Simulation summary

Compound; Method; V/N [Å3/atom]; experiment
rhombohedral CsGeI3; GGA-PBEsol; 40; volume 42.79 Å³/atom (293 K, diffraction)